DFT results

Task: estimate the r2SCAN+rVV10 result for SbF3 (C2/m).
Answer: volume per atom 19.1 Å3/atom
In experiments on SbF3 (Ama2), the volume is 16.76 Å³/atom (diffraction).

Q: What does DFT-r2SCAN give for cubic CuLi<sub>4</sub>F<sub>7</sub> (#216)?
A: The volume per atom is 11.5 Å3/atom.

Q: What does r2SCAN+rVV10 give for aragonite-type praseodymium orthoborate?
A: The modulus of rigidity (G) is 58 GPa and the elastic modulus (E) is 151 GPa.

Q: What does PBEsol+DMFT at 600 K give for 1:2 ordered perovskite barium cobalt niobate?
A: The relative spectral weight of the magnetic ions at the poorer edge of that gap is 5 %.

Q: What does r2SCAN+U give for SrCoMnThO6 (P-1)?
A: The volume per atom is 11.8 Å3/atom.

Task: estimate the HSEsol result for hexagonal LiKGeF<sub>6</sub> (#186).
Answer: calculated VBM–CBM gap 8.88 eV

Task: estimate the DFT-r2SCAN result for tetragonal Hg<sub>7</sub>Ba<sub>2</sub>Te<sub>8</sub> (#89).
Answer: calculated VBM–CBM gap 1.30 eV

Task: estimate the DFT-r2SCAN result for monoclinic AgMg<sub>2</sub>LiC<sub>6</sub> (#8).
Answer: net magnetization 0.00 μ_B/atom